* MgLiRbSe2 [I-4m2]: QSGW calculated smallest direct gap 4.921 eV
* Zn3Cd2S2Te3 [R3m]: N12 calculated smallest direct gap 0.265 eV
* chalcopyrite-type ZnGeP2: DFT-LDA calculated smallest direct gap 1.179 eV; vs experiment: smallest direct gap 2.34 eV (300 K, reflectance spectra)
* Mg2Cd2SeTe3 [P3m1], sheared by +3% between the [1-100] and [11-20] axes: HISS+SOC calculated smallest direct gap 2.040 eV
* Cd2SrRb2S4 [C2/m], (001) biaxial strain, ε = -2%: DD-RSH-CAM calculated smallest direct gap 3.726 eV
* Cs3OI [Pm-3m], constrained to the Rb3OI lattice: HSE calculated smallest direct gap 1.664 eV
* In2ScGaN4 [Cm], (100) biaxial strain, ε = -1%: HSE calculated smallest direct gap 2.830 eV, energy relative to the unstrained structure 3.389 meV per atom, mean in-plane stress (negative in compression) -4.832 GPa
* Cd3MgS4 [R3m]: HSE calculated smallest direct gap 2.444 eV
* TaScMg2O6 [R3], (0001) biaxial strain, ε = +0.75%: HSEsol calculated smallest direct gap 6.122 eV
* VAlO4 [F-43m]: GW (G0W0 from HSE06) calculated smallest direct gap 7.301 eV
* wolframite-type TaScO4 [P2/c], -3% [010] uniaxial strain: GGA-PBEsol calculated smallest direct gap 4.095 eV
* Mg4CdO5 [I-4m2]: r²SCAN+D4 calculated smallest direct gap 2.359 eV
* Cs2PbSe2O8 [R-3m]: GGA-PBEsol calculated smallest direct gap 3.885 eV
* SrPdCl6 [R-3]: CAM-B3LYP calculated smallest direct gap 5.511 eV
* 2H-WS2 [P63/mmc], pressurized to 6 GPa: DFT-LDA calculated smallest direct gap 1.849 eV; vs experiment: WS2 (P63/mmc) at ambient pressure: smallest direct gap 2.0 eV (300 K, A exciton transition energy, exciton binding not added)
* wolframite-type WMgO4, (001) biaxial strain, ε = +1.6%: DD-r²SCANH calculated smallest direct gap 5.913 eV; vs experiment: unstrained WMgO4 (wolframite, monoclinic, P2/c): band gap 4.06 eV